Simulation summary

Measurements on unstrained Ag2PbO2 (C2/c) find a volume of 17.34 Å³/atom (diffraction). At the r2SCAN+rVV10 level, Ag2PbO2 (C2/c) (+2.4% biaxial strain in the (010) plane) shows a mean atomic volume of 17.2 Å3/atom.

According to AM05, LaPdZn2 (R3m) has a mean atomic volume of 20.0 Å3/atom.

Experiment gives CaSiO3 (P-1) a volume of 12.18 Å³/atom (diffraction). According to GGA-PBEsol, cubic monocalcium silicate perovskite has a mean atomic volume of 9.1 Å3/atom.

At the GGA-PBEsol level, rock-salt magnesium selenide (Fm-3m, #225) (-2.25% [111] uniaxial strain) shows a mean atomic volume of 20.0 Å3/atom.

According to HISS, HKNaSb (P3m1, #156) has a mean atomic volume of 29.4 Å3/atom.

According to r2SCAN+D3(BJ), gamma-InSe (R3m) has a mean atomic volume of 29.6 Å3/atom.

At the HSE06 level, ScCu4Cd (F-43m) (-2.4% biaxial strain in the (110) plane) shows a mean atomic volume of 14.3 Å3/atom.

According to PET-OMAD-S (machine-learned potential), P₃PbSbSn₂Zn (P1, #1) has a mean atomic volume of 26.7 Å3/atom.